{"formula": "α-quartz germanium dioxide", "sg": "P3_221, No. 154", "xc": "rigid-ion Morse (force field)", "volume [Å³ per atom]": 16.6, "expt.": "volume = 13.54 Å³/atom (298 K, diffraction)"}
{"formula": "Cu2CN2", "sg": "I4/mmm, No. 139", "xc": "DFT (PBEsol)", "volume [Å³ per atom]": 11.9}
{"formula": "Sn2ZrSe3Te3", "sg": "P3m1, No. 156", "xc": "r2SCAN+rVV10", "density of states within about 0.2 eV of the Fermi level [states/eV per atom]": 0.249}
{"formula": "BaSi2", "sg": "P6/mmm", "xc": "PBE+D3(BJ)", "density of states within about 0.2 eV of the Fermi level [states/eV per atom]": 0.582, "mean Fermi velocity [10⁵ m/s]": 5.415}